Calculated properties

CsCl-type TiRe
functional: r2SCAN meta-GGA
shear modulus: 79 GPa
Young's modulus: 214 GPa

Hg₂GeTe₄ (I4̄, #82)
functional: HSE06 hybrid DFT
calculated least direct gap: 0.79 eV
calculated band gap with spin-orbit coupling: 0.49 eV
experimental value: band gap = 0.4 eV (polycrystal, Goldsmid-Sharp estimate from the measured Seebeck maximum)

Hf₃Nb₃N (Fd3̄m, #227)
functional: r2SCAN meta-GGA
volume: 17.4 Å³ per atom

Mn2Ru3Al4 (P-3m1), (10-12) surface
functional: r2SCAN meta-GGA
surface energy: 1.97 J/m²

iridarsenite (IrAs₂)
functional: HSE06 hybrid DFT
formation energy: -0.65 eV per atom

Mg3Pd20P6 (Fm-3m)
functional: r2SCAN meta-GGA
bulk modulus: 162 GPa

CuAu-ordered AgInS₂
functional: r2SCAN+rVV10
density: 4.92 g/cm³
energy above competing phases: 10 meV/atom
cohesive energy: 3.52 eV/atom
experimental value: AgInS2 (chalcopyrite, I-42d): density = 5 g/cm³ (X-ray)

CsCu₂VSe₄ (Ama2, #40)
functional: r2SCANh
calculated least direct gap: 1.87 eV
density: 4.82 g/cm³
energy above competing phases: -25 meV/atom

Lu₅Pd₂Bi (I4/mcm, #140), (001) surface
functional: r2SCAN meta-GGA
surface energy: 0.93 J/m²

U₂Co₃Al₉ (Cmcm, #63)
functional: r2SCAN meta-GGA
density: 6.79 g/cm³
energy above competing phases: 21 meV/atom
cohesive energy: 4.48 eV/atom
states at Fermi level: 0.35 per eV per atom

L21 CuAuZn₂, (221) surface
functional: r2SCAN meta-GGA
work function: 4.45 eV

Tl₃(CO₃)F (P6₃/m, #176)
functional: r2SCAN+rVV10
volume: 17.6 Å³ per atom
experimental value: Tl3(CO3)F (P21/m): volume = 18.27 Å³/atom (diffraction)